DFT results

Formula & Space group & System & Method & Remark & Result & expt. \\
\hline
monoclinic Si4Ge3Sn & Pm, monoclinic & (001)-plane biaxial strain: -2% & DFT-PBEsol & - & a-axis lattice constant 6.436 Å; b lattice parameter 3.901 Å; c 6.971 Å; ρ_calc 4.260 g/cm^3; mean nearest-neighbour distance 2.374 Å; minimum distance from Sn to its nearest neighbors 2.511 Å & - \\
Hg3S2Te & C2 & +2.4% biaxial strain in the (100) plane & PBE+D3 & - & strain energy Es 4.158 meV atom⁻¹; mean in-plane stress (negative in compression) 0.899 GPa & - \\
monoclinic BaB2S4 & Cc, monoclinic & (100)-plane biaxial strain: +1.2% & PBEsol+D3 & doubtful: the k-points may have missed a band edge, or a crossing of bands & electron effective mass 1.24 m_e & - \\
TiAl3N4 & Pm-3m & on the lattice of TiGa3N4 & SCAN & - & near-Fermi-level density of states (DOS, window half-width ≈ 0.2 eV) 0.215 states/eV per atom; spin polarisation near the Fermi level 18.78 %; highest spin moment of any atom 0.328 μ_B & - \\
monoclinic In2Lu3N5 & C2/m, monoclinic & - & SevenNet-l3i5 (machine-learned potential) & without LO-TO splitting & maximum zone-center phonon frequency (no LO-TO splitting) 545 cm-1 & - \\
orthorhombic titanium monosilicide & Cmmm, orthorhombic & (010)-plane biaxial strain: -0.5% & DFT-PBE & - & lowest ω_opt(Γ) (< 0 if imaginary) 113.7 cm-1 & - \\
CdMnTi2O6 & R3 & -0.75% biaxial strain in the (0001) plane & DFT (LDA) & - & magnetization M 0.50 μB/atom & - \\
tetragonal dimanganese antimonide & P4/nmm, tetragonal & opposite spins on successive (100) layers & DFT (r2SCAN) & doubtful: a label or description may not fit the structure that was computed & highest spin moment of any atom 3.178 μ_B & Mn2Sb (Cu2Sb type, P4/nmm): ordered moment = 3.87 μB (for Mn, site M(II)) \\
monoclinic GaMgNaO3 & C2/c, monoclinic & - & DFT-PBEsol & - & formation energy -1.93 eV/atom & - \\
hexagonal gallium nitride & - & - & GFN1-xTB (tight binding) & - & isotropic shear modulus μ (Hill approximation) 52.92 GPa; polycrystalline Young's modulus (Hill) 134.5 GPa; elastic tensor component C11 175.8 GPa; elastic tensor component C12 64.61 GPa; elastic tensor component C13 49.38 GPa; elastic tensor component C33 201.0 GPa & shear modulus = 123 GPa (isotropic average of measured elastic constants), Young's modulus = 308 GPa (single crystal), C11 = 390 GPa (298 K), C12 = 145 GPa (wurtzite), C13 = 106 GPa (wurtzite, single crystal, bulk), C33 = 398 GPa (wurtzite) \\
TiAl3-type Ga3Ta & - & - & DFT (LDA) & - & mean atomic volume 15.0 Å^3/atom & volume = 16.05 Å³/atom (diffraction) \\
titanium ditelluride & - & 2D sheet & DFT (r2SCAN) & doubtful & near-Fermi-level density of states (DOS, window half-width ≈ 0.2 eV) 0.368 states/eV per atom & - \\
monoclinic GeSiO4 & C2, monoclinic & pressure: 9 GPa & PBE+D3 & - & computed min. direct gap 4.430 eV & - \\
NaCuCdTe2 & P-4m2 & - & DFT-PBE & - & electron effective mass 0.06 m_e & - \\
Cr2Fe2C & P4/mmm & - & MACE-MPA-0 (machine-learned potential) & - & K0 188 GPa & - \\
ScInN2 & Cm & - & DFT-PBEsol & - & electron effective mass 0.19 m_e & - \\
TiMo3N2 & Imm2 & - & optB88-vdW & - & computed energy gap 0.00 eV & - \\
tetragonal TaBe12 & I4/mmm, tetragonal & - & CHGNet 0.3.0 (machine-learned potential) & - & mean atomic volume 8.6 Å^3/atom & - \\
CaCuNiP2 & I-4m2 & on the lattice of CaAgNiP2 & BLYP & - & near-Fermi-level density of states (DOS, window half-width ≈ 0.2 eV) 0.386 states/eV per atom & - \\
BaCaYPO6 & F-43m & - & DFT-PBE & - & computed min. direct gap 4.307 eV & - \\
trigonal MoWSe2Te2 & P3m1, trigonal & - & r2SCAN+D3(BJ) & - & formation energy -0.41 eV/atom & - \\
hexagonal silicon carbide & P63/mmc, hexagonal & - & DFT (LDA) & doubtful: it includes the strain energy of another functional's geometry & relative energy E_rel (reference: P3m1 structure) 767.6 meV atom⁻¹ & - \\
CuSnO2 & P4mm & - & PBE+D3(BJ) & doubtful & ρ_calc 5.814 g/cm^3; c 4.134 Å & - \\
rhombohedral Zr2Hf2CN3 & R3m, rhombohedral & under uniaxial strain of +3% in the [0001] direction, other dimensions fixed & DFT-PBEsol & - & computed energy gap 0.00 eV & - \\
orthorhombic Co2CuO2S2 & Imma, orthorhombic & - & SevenNet-0 (machine-learned potential) & doubtful: it relaxed to a cell whose proportions differ from the given one's by over 8% & lowest ω_opt(Γ) (< 0 if imaginary) -59.32 cm-1 & - \\
TaSnS4 & - & sheet & DFT (r2SCAN) & - & near-Fermi-level density of states (DOS, window half-width ≈ 0.2 eV) 0.418 states/eV per atom & - \\
tetragonal Sn2Ru3Mn3 & P4mm, tetragonal & - & DFT-PBEsol & - & ρ_calc 10.16 g/cm^3; mean nearest-neighbour distance 2.634 Å; a-axis lattice constant 3.990 Å; c 7.241 Å; mean distance d_avg of the 12 nearest atoms from the Ru site 2.757 Å & - \\
hexagonal CoW6Mo & P-6m2, hexagonal & - & MACE-MPA-0 (machine-learned potential) & - & formation energy 0.40 eV/atom & - \\
rhombohedral MnZnS2 & R3m, rhombohedral & - & DFT (r2SCAN) & not the ground state & hole conductivity effective mass (directional harmonic mean) 0.479 m_e; highest spin moment of any atom 4.285 μ_B & - \\
rhombohedral In2Cs2Br3F3 & R3m, rhombohedral & (0001)-plane biaxial strain: +2.4% & PET-OMat-S (machine-learned potential) & - & strain energy Es 2.775 meV atom⁻¹; mean in-plane stress (negative in compression) 0.573 GPa & - \\
orthorhombic HfSi3O8 & Cmmm, orthorhombic & - & DFT-PBEsol & - & mean atomic volume 9.0 Å^3/atom & - \\
rhombohedral SnSi4C5 & R3m, rhombohedral & - & WC & doubtful: the gap is so narrow that the bands may be inverted & electron effective mass 0.30 m_e & - \\